MgZn3Se4 (I-42m, #121) / PET-MAD-S 1.6 (machine-learned potential) / heat of formation -1.01 eV per atom
hexagonal lanthanum oxysulfide / r2SCAN / lattice constant a 4.054 Å / c 6.955 Å / crystallographic density Dx 5.734 g cm⁻³ / average nearest-neighbour interatomic distance 2.541 Å / shortest center-to-vertex distance in the La coordination polyhedron 2.415 Å / longest La bond length in the first coordination shell 2.426 Å; vs measured: a = 4.051, c = 6.943 Å (A-type rare earth oxide), density 5.77 g/cm³
RbLi3I4 (Pm-3m, #221) / PET-OMAD-S (machine-learned potential) / heat of formation -1.25 eV per atom
Ta3Nb (Fm-3m) / PBEsol / bulk modulus B 204 GPa
magnesium silicide (Mg2Si) (Fm-3m, #225), -1.5% equibiaxial strain in (001) / r2SCAN / crystallographic density Dx 2.060 g cm⁻³ / average nearest-neighbour interatomic distance 2.718 Å / shortest center-to-vertex distance in the Si coordination polyhedron 2.718 Å / longest Si bond length in the first coordination shell 2.718 Å / perpendicular strain ε⊥ along the (001) normal 0.577 %; vs measured: unstrained Mg2Si (cubic, Fm-3m): density 1.99 g/cm³ (298 K)
MgZn2Se2Te (P3m1) / PBE0 / calculated band gap 2.53 eV
CaMg2Sb2 (P-3m1) / r2SCAN / cell volume per atom 28.5 A^3/atom; vs measured: volume 28.51 Å³/atom (diffraction)
zinc-blende gallium antimonide, -0.75% equibiaxial strain in (110) / PBEsol / crystallographic density Dx 5.649 g cm⁻³ / average nearest-neighbour interatomic distance 2.631 Å / shortest center-to-vertex distance in the Sb coordination polyhedron 2.631 Å / longest Sb bond length in the first coordination shell 2.638 Å; vs measured: unstrained GaSb (zincblende, F-43m): density 5.6 g/cm³ (300 K)
rock-salt lithium fluoride, under an applied pressure of 6 GPa / PBE+D3(BJ) / calculated lowest direct band-gap energy E_dir 10.02 eV; vs measured: LiF (Fm-3m) at ambient pressure: band gap 13.6 eV (direct, at zone centre)
alpha-germanium telluride, +1% equibiaxial strain in (11-20) / RPBE / strain energy Es 0.921 meV per atom / ⟨σ∥⟩ (tension positive) 0.531 GPa
LiRhIn2 (Fm-3m, #225) / LDA / electronic DOS in a window of about ±0.2 eV centered on the Fermi energy 0.348 states/eV per atom / Fermi velocity averaged over the Fermi surface 9.389 10⁵ m/s / GH 44.90 GPa / VRH Young's modulus 119.5 GPa / elastic tensor component C11 144.2 GPa / elastic tensor component C12 104.9 GPa
wurtzite aluminum nitride / PET-OMAD-S (machine-learned potential) / elastic tensor component C44 104.1 GPa / VRH Poisson's ratio 0.248 / empirically predicted hardness HV 17.67 GPa / aggregate compressional wave velocity VP 10.36 km/s / polycrystalline transverse sound velocity 6.000 km/s / θD from elastic constants 906.3 K; vs measured: C44 118 GPa (hexagonal, single crystal, 298 K), Poisson's ratio 0.237 (ceramic, sintered, 4-6 um grains, 1-2% voids), Knoop hardness 1200 kgf/mm² (wurtzite, 300 K), longitudinal speed of sound 10400 m/s (single crystal, thickness extensional mode), transverse speed of sound 6333 m/s (wurtzite), Debye temperature 966 K (single crystal, from elastic constants, average of measured single-crystal elastic constants)
AgMo (P4/nmm) / PET-OMAD-S (machine-learned potential) / GH 47.16 GPa / VRH Young's modulus 129.1 GPa / elastic tensor component C11 237.9 GPa / elastic tensor component C12 173.4 GPa / elastic tensor component C13 138.2 GPa / elastic tensor component C33 163.1 GPa
zinc-blende BeSe (F-43m) / GFN1-xTB (tight binding) (remark: without LO-TO splitting) / highest phonon wavenumber at q = 0 (without LO–TO splitting) 553 1/cm; vs measured: BeSe (F-43m): highest zone-centre phonon 501 cm⁻¹ (film, Raman scattering)
NaBi (P4/mmm) / rev-vdW-DF2 / cell volume per atom 29.3 A^3/atom
NaSnAs (P6_3mc, #186) / LDA / bulk modulus B 33 GPa